First-principles data

hydroxylated α-Al₂O₃(0001) slab carrying 15.3 bridging OH groups per square nanometer of surface, surface O atom (bonded to 2 Al, and to Hf of the adsorbate; accepting an H bond from O; 0.1 Å above the adsorbate-free surface's top heavy atom) beside the adsorbed product of the step O-H* + Hf(MeCp)2Me(OMe) → O-Hf(MeCp)2(OMe)* + CH4, coverage 0.73 per nm² by r2SCAN+rVV10 (remark: the product may have lower forms) -> shortest bond length O-Al 1.81 Å, longest bond length O-Al 1.91 Å, bond length O-Hf (to the adsorbate) 2.06 Å, hydrogen-bond length from H to its acceptor (accepted from O) 2.23 Å
surface step CH₂CHCHCH* + O* → CHCHCHCH* + OH* on the (0001) face of ruthenium by rev-vdW-DF2 (remark: not checked against measurements) -> reaction energy (each species adsorbed separately) 0.28 eV
GaN (P6₃mc), wurtzite structure, in compression along [2-1-10], other stresses relaxed by r2SCAN -> transverse strain (perpendicular to the load and to [0001], at 12% compressive strain) 3.7 %, transverse strain (perpendicular to the load and to [0001], at 14% compressive strain) 4.1 %
gas-phase reaction Ti(iPr)Cl3 → TiHCl3 + propene by transition-state theory on ωB97M-V//PBE0-D3(BJ) (remark: not checked against measurements; the saddle lies below the separated products) -> log10 of the high-pressure rate constant in s⁻¹ (200 °C) -2.4, log10 of the high-pressure rate constant in s⁻¹ (300 °C) 0.3, log10 of the high-pressure rate constant in s⁻¹ (400 °C) 2.2
diamond cubic Si (Fd-3m), pair made of substitutional C and the Cr interstitial, in its lowest form at each charge by HSE06 (remark: the pair may not be bound) -> relaxation volume (charge +1, Fermi level at the valence band top) -14.6 Å³, relaxation volume (charge +1, Fermi level at the conduction band bottom) -17.4 Å³, slope of the formation energy with tensile biaxial strain in the (001) plane (charge +1, Fermi level at the valence band top, minimum over orientations) 96 meV/%, slope of the formation energy with tensile biaxial strain in the (001) plane (charge +1, Fermi level at the valence band top, maximum over orientations) 144 meV/%, slope of the formation energy with tensile strain under uniaxial stress along [110] (charge +1, Fermi level at the valence band top, minimum over orientations) 45 meV/%, slope of the formation energy with tensile strain under uniaxial stress along [110] (charge +1, Fermi level at the valence band top, maximum over orientations) 82 meV/%
Pca2_1 ZrO₂:Ta with 12.5% Ta and 3.12% charge-compensating vacancies, both on the cation sublattice, stress-free, one quasi-random Zr27Ta4O64 cell, single domain, axis 1 the long one and 3 along the polarization as counted from fluorite by PBEsol (remark: not checked against measurements) -> elastic constant C44 73 GPa, elastic constant C55 79 GPa, elastic constant C66 113 GPa
TiSi2 (Fddd), C54 structure, axes b < a < c by r2SCAN -> lattice constant a 8.234 Å, lattice constant b 4.782 Å, lattice constant c 8.514 Å; vs experiment: a = 4.8, b = 8.27, c = 8.55 Å (quoted from Rosenkranz and Frommeyer, on the paper's own axes)
SiF adsorbed on IrSi(011) with Si termination (axes b < a < c), 1.57 nm² cell by r2SCAN+rVV10//rev-vdW-DF2 (remark: not checked against measurements) -> mean formation energy per adsorbate (10.2 per nm², against HF(g), SiH4(g) and H2(g)) -1.81 eV
amorphous In-Ga-Zn oxide (In:Ga:Zn = 3:1:2), O atom (bonded to 3 In and 1 Zn at 2.00 to 2.19 Å), defect-free, quenched sample 3 by HSE06 on r2SCAN geometries (remark: such values missed their lab check; a learned potential made the glass) -> quadrupole coupling C_Q of ¹⁷O -1.65 MHz
gaseous Cu2(iPr-guan)2 in the saturated vapor over solid Cu2(iPr-guan)2, molecular crystal, space group C2221, 2 formula units per primitive cell by rev-vdW-DF2 (remark: this method missed its lab check on differences between like compounds; melting and decomposition are ignored; this method overstates metal-organics' vapor pressures, on average over tenfold; this functional's sublimation energies depend on the pseudopotentials) -> mole fraction (at the temperature where the vapor pressure is 1 Torr) 1
monoclinic ZrO2 (P21/c), interstitial F next to interstitial H, charge +1, spin 1/2, about C1 symmetry, nucleus: Zr with 7 O at 2.06 to 2.33 Å and 1 F at 2.25 Å, 2.23 Å from the atom with the most spin by r2SCAN on HSE06 geometries -> quadrupole coupling eQVzz/h of ⁹¹Zr 26.3 MHz, net spin on the atom (in its Voronoi cell) -0.003 electrons
clean Mo(110), reaction C3H9Si* + H2 → C3H10Si + H* at a full inhibitor layer of chlorotrimethylsilane (bound by SiMe3Cl → SiC3H9* + Cl*; 2.0 per nm²), 1.54 nm² cell, gas at 10 Pa by transition-state theory on optB88-vdW//r2SCAN+rVV10 (remark: r2SCAN+rVV10 missed its lab check on layers' densities and losses; a barrierless path may exist; the adsorbed product is no minimum; the products lie above the transition state; the saddle covers only an earlier part of the step) -> log10 of the net rate per site in s⁻¹, ignoring competing reactions (150 °C) -1.8, log10 of the net rate per site in s⁻¹, ignoring competing reactions (250 °C) 1.3, log10 of the net rate per site in s⁻¹, ignoring competing reactions (350 °C) 1.7, log10 of the net rate per site in s⁻¹, ignoring competing reactions (450 °C) 1.9
gas-phase dissociative ionization e⁻ + AcOtBu → OtBu⁺ (rearranged) + CH3CO + 2 e⁻, parent molecule: tert-butyl acetate by PBE0-D3(BJ)//ωB97X-D3(BJ) -> thermochemical threshold energy at 0 K 9.99 eV
gaseous Mn(EtCp)2, name: bis(ethylcyclopentadienyl)manganese by B2GP-PLYP-D3(BJ)//ωB97X-D3(BJ) (remark: not checked against measurements; a ground state's spin is unsure) -> vertical electron affinity 0.89 eV
aqueous conversion of [Hf(C2H3O2)(OH)3(H2O)2] (distorted octahedral, singlet, ligand bound by 1 carboxyl O) to [Hf(C2H3O2)(OH)3(H2O)2] (pentagonal bipyramidal, singlet, ligand bound by 2 carboxyl O), ligand, in any protonation state: acetate by r2SCAN-D4/SMD//B3LYP-D4 with no outer waters (remark: not checked against measurements) -> standard Gibbs energy change at 25 °C 8.9 kJ/mol
polar orthorhombic (Pca21) HfO2 with Sr on 3.12% of the cation sites and compensating vacancies on 1.56% of the O sites, clamped to the polar phase's (001) plane at +1% biaxial strain, in its own lowest orientation, one quasi-random Hf31SrO63 cell by PBEsol (remark: not checked against measurements) -> energy relative to the polar Pca21 film -5.4 meV per formula unit
(101) face of alpha-cristobalite SiO₂ carrying 4.9 hydroxyls per square nanometre as single silanols, C atom (in C6H17HfN2; bonded to 3 H and N; 3.9 Å above the adsorbate-free surface's top heavy atom) of the adsorbed product of the step O-Hf(NEtMe)3* + H2 → O-HfH(NEtMe)2* + HNEtMe (earlier: Hf(NEtMe)4 binds at O-H and loses NEtMe as HNEtMe), coverage 0.61 per nm² by r2SCAN on r2SCAN+rVV10 geometries (remark: the product may have lower forms) -> Bader charge of C (ground state) 0.41 e, Bader charge of C (with the core hole, counting its charge) -0.73 e, adsorbate's gain of Bader electrons with the core hole (which overstates the charge transfer) 0.10
gas-phase reaction Pd(CO)3 → Pd(CO)2 + CO by CCSD(T)//PBE0-D3(BJ) (remark: not checked against measurements) -> bond dissociation enthalpy at 298 K 64.7 kJ/mol
splitting of Al(C₂H₅)Br₂* into AlBr₂* and C₂H₅* on the Al₃Ta(110) surface with aluminum as the outermost layer by RPBE//rev-vdW-DF2 (remark: the saddle is mainly another motion than the bond's breaking) -> activation barrier from the adsorbed reactant 0.70 eV, energy of the transition state relative to the gas-phase reactant -0.47 eV
wurtzite AlN (P6₃mc), Mn interstitial by DD-RSH-CAM (remark: a lower state may be missing; this method missed its lab check on levels) -> zero phonon line (hole capture at charge +1) 4.45 eV, relaxation energy (hole capture at charge +1) 0.77 eV, mean phonon energy (hole capture at charge +1) 91 meV, lower bound on the Huang Rhys factor (hole capture at charge +1) 8.5, classical barrier to nonradiative capture (hole capture at charge +1) 4.37 eV, emission peak if radiative (hole capture at charge +1) 3.68 eV
an adlayer of NH2 on Ni/Si-terminated NiSi(111), 1.16 nm² cell by rev-vdW-DF2 (remark: not checked against measurements) -> mean formation energy per adsorbate (0.9 per nm², against NH3(g) and H2(g)) -1.04 eV, mean formation energy per adsorbate (3.5 per nm², against NH3(g) and H2(g)) -1.01 eV, mean formation energy per adsorbate (5.2 per nm², against NH3(g) and H2(g)) -0.96 eV, mean formation energy per adsorbate (6.9 per nm², against NH3(g) and H2(g)) -0.76 eV, mean formation energy per adsorbate (8.6 per nm², against NH3(g) and H2(g)) -0.63 eV, mean formation energy per adsorbate (10.4 per nm², against NH3(g) and H2(g)) -0.55 eV
Al on Hf's site in a stack of monoclinic HfO2(001) between Ti3AlC(001) electrodes, 8.5 Å from the electrode's outer plane at interface 2, in the monoclinic HfO2, at a site bonded to 7 O, 7.5×10¹³ per cm² by HSE06 (remark: one site in one model; run without spin; a hybrid's energy for a metal is a doubtful reference; not checked against measurements) -> formation energy at the electrode's Fermi level (against fcc Al and hcp Hf) 1.67 eV
amorphous phase of In-Ga-Zn-O with 3:2:1 cation stoichiometry, O atom (bonded to 3 In and 1 Zn; to 3 In without the defect; 2.90 Å from the defect) at an O vacancy (charge +2; the missing O was bonded to 3 In and 1 Ga; nearest metals Ga at 2.1 Å, In at 2.3 Å, In at 2.4 Å, In at 2.8 Å and Zn at 2.9 Å) by HSE06 on r2SCAN geometries (remark: such values missed their lab check; a learned potential made the glass; includes a lasting rearrangement of the glass) -> quadrupole coupling C_Q of ¹⁷O -1.77 MHz
CH₂SH(g) dissociating to CH₂(g) and SH(g), parent molecule: sulfanylmethyl radical by PBE0-D3(BJ)//ωB97X-D3(BJ) (remark: not checked against measurements) -> bond dissociation energy at 0 K 3.87 eV